crystal  space group  case  functional  remark  result  experimental value
AlGaIn2P4  P3m1, trigonal  with the lattice vectors of In2GaAlAs4  PBE  -  avg. NN distance r_NN 2.543 Å; average distance from the P site to its 4 nearest neighbors 2.584 Å  -
SnTi2Pb3O9  Pm, monoclinic  (001)-plane biaxial strain: +2%  PBEsol  doubtful  CBM effective mass 3.08 m_e  -
TaLaO4  P-4m2, tetragonal  -  SevenNet-0 (machine-learned potential)  -  V/N 12.5 Å³ per atom  TaLaO4 (Cmc21): volume = 13.61 Å³/atom (diffraction)
HfZrN2  P4/mmm, tetragonal  -  PBEsol  -  V/N 11.6 Å³ per atom  -
Sn4Cd3MgO8  P3m1, trigonal  with the lattice vectors of MgCd3Zn4O8  PBEsol  -  avg. NN distance r_NN 2.021 Å; average distance from the Sn site to its 4 nearest neighbors 2.097 Å  -
MoW2O9  P4/mmm, tetragonal  -  PET-OMat-S (machine-learned potential)  -  lowest Γ-point phonon frequency excluding acoustic modes (imaginary reported as negative) -319.0 cm⁻¹  -
ZnPb2F6  I4/mmm, tetragonal  at 7.5 GPa  r²SCAN+rVV10  -  CBM effective mass 0.81 m_e  -
ZnHgS2  P3m1, trigonal  -  Stillinger-Weber (force field)  -  C44 22.89 GPa; ν_VRH 0.354; speed of sound (longitudinal, polycrystalline) 4.497 km s⁻¹; polycrystalline shear wave velocity 2.138 km s⁻¹; Debye temperature (elastic) 254.4 K  -
wurtzite BP  -  -  r2SCAN  -  V/N 11.7 Å³ per atom  BP (F-43m): volume = 11.68 Å³/atom (diffraction)
ZrCrCN  R3m, rhombohedral  with the lattice vectors of CrTiCN  r2SCAN  -  theoretical bandgap energy 0.00 eV  -
GaIn3As4  R3m, rhombohedral  (0001)-plane biaxial strain: -0.8%  PBEsol  -  lowest Γ-point phonon frequency excluding acoustic modes (imaginary reported as negative) 35.08 cm⁻¹  -
GeSi3O8  C2  -  PBEsol  -  cell parameter a 7.080 Å; b-axis length 7.071 Å; cell length c 6.972 Å; density 2.711 g/cm3; avg. NN distance r_NN 1.644 Å; angle β between the conventional lattice vectors a and c 90.28 degrees  -